Simulation summary

formula	symmetry	case	functional	remark	mean atomic volume [Å³/atom]	lab value
Sr4CoAu	P4/mmm	-	HSEsol	doubtful	38.0	-
LiRbKAs (lithium rubidium potassium arsenide)	F-43m	-	WC	-	31.7	-
TiCoNiZn intermetallic	F222	-	PET-OMat-S (machine-learned potential)	-	12.4	-
B4N2PAs	P3m1	-	GFN1-xTB (tight binding)	-	9.4	-
Rh2Ge (rhodium germanide)	P-62m	-	r2SCAN meta-GGA	-	14.3	Rh2Ge (Pnma): volume 13.73 Å³/atom (diffraction)
Y4AsTe3	Cmmm	-	DFT-LDA	-	26.4	-
La2CuZnAl6 intermetallic	P4mm	-	HSE06 hybrid DFT	-	20.0	-
K3F2Br	Immm	-	r2SCAN meta-GGA	-	25.2	-
In5GaN6	C222	-	PET-MAD-S 1.6 (machine-learned potential)	-	14.8	-
BaSrCuGe (barium strontium copper germanide)	R3m	-	HISS	-	36.9	-
InAlSb2 (indium aluminum antimonide)	Pmm2	-	DFT (PBEsol)	-	31.8	-
SnTiO3 (tin titanium oxide)	P2_1/m	biaxially strained by -1.2% in the (010) plane	r²SCAN+rVV10	-	13.8	-